First-principles data

Compound & Space group & System & Method & Remark & Result & experiment \\
\hline
Sc7GeS5 & Cmcm & - & r²SCAN & - & average volume per atom 19 Å³/atom & - \\
Sr₂Zn₃Si & No. 8 & - & r²SCAN & - & shear modulus G 23 GPa; E-modulus 59 GPa & - \\
MoCoAs & No. 62 & - & r²SCAN & - & net spin moment 0.0 μ_B/atom & - \\
SrIn2P2 & P63/mmc & - & r²SCAN & - & average volume per atom 26 Å³/atom & volume 25.86 Å³/atom (90 K, diffraction) \\
Mn6NiPdN2 & P4/mmm & - & r²SCAN & - & maximum local magnetic moment 3.23 μ_B; spontaneous magnetization 0.03 T; magnitude of the spin polarization at the Fermi level 2 %; energetic preference for ferromagnetism over the lowest-lying alternative ordering -64 meV per magnetic atom & - \\
Ga₂PbTe & No. 122 & - & r²SCAN+rVV10 & - & average volume per atom 31 Å³/atom & - \\
BiRu₂O₆ (0001) surface & No. 162 & - & r²SCAN & - & ionisation energy 4.3 eV & - \\
Gd2O3 & Ia-3 & - & r²SCAN & - & formation energy per atom -3.7 eV/atom & formation enthalpy -1819.6 kJ/mol (298.15 K) \\
Fe₆Ti₄O₁₅ & No. 2 & - & r²SCAN+U & - & shear modulus G 61 GPa; E-modulus 164 GPa & - \\
rhombohedral BiFeO3 & R3c & - & r²SCAN+U & - & density ρ 8.29 g/cc; E_compound − E_competing phases 4 meV atom⁻¹ & density 8.33 g/cm³ (rhombohedral R3c, powder, X-ray density, XRD Rietveld) \\
ZnBe₃Se₄ & No. 215 & - & diffusion Monte Carlo on cohesion (with LDA's fixed nodes) & - & DMC cohesive energy 3.58 eV/atom & - \\
Li₂AgF₄ (11-1) surface & No. 15 & - & r²SCAN & - & E_surf 0.4 J/m2 & - \\
Fe & Im-3m & no spin & r²SCAN & - & density ρ 9.16 g/cc; cohesive energy 3.61 eV/atom; D(E_F) 2.641 per eV per atom & Fe (Fe I, Im-3m): density 7.84 g/cm³; Fe (bcc, Im-3m): cohesive energy 4.28 eV per atom (extrapolated to 0 K) \\
Bi₄Mn₃ScO₁₂ & No. 5 & - & HSE06 & with spin-orbit coupling & E_compound − E_competing phases 52 meV atom⁻¹ & - \\
Al₅Sb₃Te₃ & No. 25 & - & r²SCAN+rVV10 & - & shear modulus G 23 GPa; E-modulus 59 GPa & - \\
(H₃O)I & No. 160 & - & r²SCAN+rVV10 & - & B_0 10 GPa & - \\
ramsdellite MnO₂ & - & - & r²SCAN & - & net spin moment 0.0 μ_B/atom & - \\
KBaPS₄ & No. 62 & - & r²SCAN & - & net spin moment 0.0 μ_B/atom & - \\
ZnSnSbP & Cc & - & DD-RSH-CAM with spin-orbit coupling & - & theoretical energy band gap 0.9 eV & - \\
DyV2Ga4 & I4/mmm & (321) surface & r²SCAN & - & work function φ 3.9 eV & - \\
PdNb₃S₆ & No. 182 & - & r²SCAN & - & density ρ 5.28 g/cc; E_compound − E_competing phases 5 meV atom⁻¹; cohesive energy 5.25 eV/atom; D(E_F) 0.71 per eV per atom & - \\
BaSr₂(AsO₄)₂ & No. 166 & - & r²SCAN & - & B_0 87 GPa & - \\
D022 VPt₃ & - & - & r²SCAN & - & B_0 256 GPa & - \\
HfTi₂N₂ & No. 166 & - & r²SCAN & - & density ρ 8.28 g/cc; E_compound − E_competing phases 63 meV atom⁻¹; cohesive energy 6.67 eV/atom; D(E_F) 0.32 per eV per atom & - \\
Y₃SiS₂ & No. 71 & - & derived from VASP (r²SCAN) and from the RPA on formation and cohesion (on r²SCAN's orbitals) & - & absolute difference between the RPA and DFT formation energies 0.022 eV/atom & - \\
Zr₂ReIn & No. 123 & - & r²SCAN & - & density ρ 10.03 g/cc; E_compound − E_competing phases 15 meV atom⁻¹; cohesive energy 5.72 eV/atom; D(E_F) 0.26 per eV per atom & - \\
CdAs2O6 & P-31m & - & GW (G₀W₀@r²SCAN) & - & theoretical energy band gap 4.9 eV & - \\
La₂Co₂O₃Te₂ & No. 139 & - & r²SCAN & - & theoretical energy band gap 0.5 eV & - \\
Hf3V2Ga6 & Pmmn & - & r²SCAN & - & shear modulus G 86 GPa; E-modulus 208 GPa & - \\
CsNaSe & No. 129 & - & r²SCAN+rVV10 & - & shear modulus G 10 GPa; E-modulus 26 GPa & - \\
ZnAlSbTe & No. 160 & - & AFQMC on cohesion (with the RPA's size correction) & - & atomisation energy per atom calculated with AFQMC 2.98 eV/atom; ratio of the correlation contribution to the total cohesive energy 46.5 % & - \\
CoMnO3 & R-3 & - & PBEsol+DMFT at 600 K, paramagnetic & - & largest unscreened (instantaneous) local moment along one axis within DMFT 3.14 μ_B; largest long-lived local moment along one axis in paramagnetic DMFT 2.96 μ_B; charge gap of the paramagnetic DMFT solution 2.2 eV & - \\